Simulation summary

A v_N⁰ center in InEu3N (space group No. 221) (nitrogen chemical potential at its upper limit) was studied in DFT (r2SCAN), where its defect formation energy equals 1.88 eV. RbNa(OH)2 (space group I4/mcm) was studied in r2SCAN+rVV10, where its shear modulus of elasticity equals 17 GPa and its Young's modulus equals 44 GPa. Within DFT (r2SCAN), β-NaFeO2-type magnesium tin nitride (anion: N) is found to have a hydrolysis energy (forming NH3) of -2.33 eV per H₂O. Within DFT (r2SCAN), AlSrGeH (space group No. 156) is found to have a B0 of 54 GPa. 3R beta-copper(I) thiocyanate was studied in hybrid DFT (HSE06), where its calculated lowest direct bandgap equals 3.67 eV, its theoretical density equals 2.81 g cm⁻³ and its ΔE vs. competing phases equals 257 meV per atom. In experiments on CuSCN (phase not stated), the density is 2.85 g/cm³ (288 to 298 K). In experiments on CuSCN (rhombohedral beta-CuSCN, R3m), the smallest direct gap is 3.84 eV (film, UV-vis absorption). Within DFT (r2SCAN), Rh7InBa8F40 (space group No. 2) is found to have a B0 of 56 GPa. ordered InSb0.5As0.5 (space group No. 115) was studied in QSGW, where its minimum direct band gap (QSGW) equals 0.28 eV. Measurements on InSb0.5As0.5 (alloy, zinc blende, F-43m) find a band gap of 0.11 eV (film, 5 K, magneto-infrared transmission). Within r2SCAN+rVV10, CuNi2Ti (space group No. 59) is found to have a theoretical density of 8.13 g cm⁻³, a ΔE vs. competing phases of 22 meV per atom, a cohesive energy (E_coh) of 5.05 eV atom⁻¹ and a total DOS at the Fermi energy of 0.51 per eV per atom. Within RPBE, Bi2PbTl5 (space group No. 55) (remark: relaxed again to a volume 8% larger than its try's) is found to have an Ead of C using RPBE of 4.81 eV. PtAcI (space group No. 164) was studied in hybrid DFT (HSE06), where its HSE06 hole complexity factor equals 17.5, its HSE06 hole effective mass along the lightest direction equals 0.76 m0, its largest principal hole effective mass (HSE06) equals 10 m0, its smallest HSE06-calculated vertical energy distance from the hole band to the next band near the VB edge equals 1.10 eV, its assured hole complexity factor calculated with the HSE06 hybrid functional equals 7.5 and its assured DOS mass md* for holes from HSE06 equals 4.00 m0. Ca8NiPt7F48 (space group R-3) was studied in DFT (r2SCAN), where its theoretical density equals 4.80 g cm⁻³, its ΔE vs. competing phases equals 1 meV per atom and its cohesive energy (E_coh) equals 4.21 eV atom⁻¹. Ni3Y3Si (space group No. 63) was studied in DFT (r2SCAN), where its theoretical density equals 6.04 g cm⁻³, its ΔE vs. competing phases equals 7 meV per atom, its cohesive energy (E_coh) equals 4.98 eV atom⁻¹ and its total DOS at the Fermi energy equals 0.52 per eV per atom.